Calculated properties

Experiment gives unstrained MgTe (F-43m) a band gap of 3.6 eV. Calculations on MgTe (space group F-43m) (+2% uniaxial strain along [001], other dimensions held) with DFT (PBEsol) yield a computed band gap E<sub>g</sub> of 2.2 eV. With SCAN, we obtain for HfAuAl (space group F-43m) a computed band gap E<sub>g</sub> of 0.8 eV.